Simulation summary

PBE+U run on Mg2CrAsO6 (Cmcm) finished: lattice constant a = 8.057 Å, lattice constant b = 12.49 Å, lattice constant c = 5.386 Å
PBEsol+U run on wolframite-type NiMoO4, at 10 gigapascals finished: net moment = 0.3 μB per atom
hybrid DFT (HSE06) run on δ-VPO5, ε = +2% along [001], all other strain components zero finished: calculated smallest direct gap = 3.348 eV, hole mass (harmonic mean over directions) = 4.321 m_e
DFT (r2SCAN) run on Sr2CrTaO6 (P4/mbm), no spin finished: energy relative to the ferromagnetic start = 1734 meV per Cr atom
vdW-DF run on TaMoWReSe8 (No. 25) finished: volume = 23 Å³ per atom
AM05 run on beta-SiC, +2% biaxial strain in (111), no Poisson relaxation finished: hole mass (harmonic mean over directions) = 0.507 m_e, energy relative to the unstrained cell = 14.52 meV/atom, mean in-plane stress, positive in tension = 11.07 GPa [experimental value: unstrained SiC (3C, F-43m): hole mass = 0.45 m_e]
DFT (r2SCAN) run on Mg4STe3 (R3m) finished: calculated smallest direct gap = 2.405 eV
DFT (r2SCAN) run on Cs4Cu2PBi (Amm2) finished: hole mass (harmonic mean over directions) = 1.310 m_e, median energy of the optical transitions = 3.452 eV
r2SCAN+rVV10 run on RuF2Cl2 (Cmmm) (remark: not the ground state) finished: mean electron mass = 2.26 electron masses
DFT-PBEsol run on La2Cu2CSi2 (No. 12) finished: density of states within about 0.2 eV of the Fermi level = 0.556 states/eV per atom
DFT (r2SCAN) run on Nb7Sn (I4/mmm), +2.4% biaxial strain in the (110) plane, other dimensions held finished: density of states within about 0.2 eV of the Fermi level = 1.183 states/eV per atom, energy relative to the unstrained cell = 23.07 meV/atom, mean in-plane stress, positive in tension = 7.882 GPa
TM run on Cu3ZnAl2 (No. 74) (remark: doubtful: it includes the strain energy of another functional's geometry) finished: energy of formation = -0.2 eV per atom
TM run on C12H16CdN2Se8 (No. 12) (remark: doubtful: it includes the strain energy of another functional's geometry) finished: energy of formation = 0.1 eV per atom
rSCAN run on As4GeS8 (F-43m) finished: mean electron mass = 0.28 electron masses
DFT-PBEsol run on GaAl4P2As3 (No. 119) (remark: doubtful) finished: mean electron mass = 0.32 electron masses
DFT (r2SCAN) run on Pb4Fe3O8Cl (No. 123), at 3 gigapascals finished: net moment = 0.9 μB per atom
M08-SO run on CdTiO3 (Pnma), -1.6% uniaxial strain along [001] finished: calculated band gap = 7.1 eV [experimental value: unstrained CdTiO3 (Pnma): band gap = 2.8 eV (powder, diffuse reflectance)]
DFT-PBEsol run on Mg2NCl (No. 166) finished: calculated band gap = 2.4 eV
LDA (VWN) run on InGaPSb (No. 47) finished: calculated band gap = 0.0 eV
optPBE-vdW run on paraelectric BaAl2O4 (remark: doubtful) finished: hole mass (harmonic mean over directions) = 3.236 m_e
DFT-PBEsol run on Fe7Ru (No. 225) finished: energy of formation = 0.1 eV per atom
r2SCAN-L run on Co2Ni2Cu (No. 160) finished: density of states within about 0.2 eV of the Fermi level = 1.018 states/eV per atom, spin polarisation near the Fermi level = -70.49 %, largest spin moment on one atom = 1.712 μB
DFT (r2SCAN) run on PbFe4As10O22 (P-1), +1% biaxial strain in the (001) plane (remark: not the ground state) finished: net moment = 0.5 μB per atom
hybrid DFT (HSE06) run on SrCuAs (No. 109) (remark: doubtful: it includes the strain energy of another functional's geometry) finished: energy of formation = -0.9 eV per atom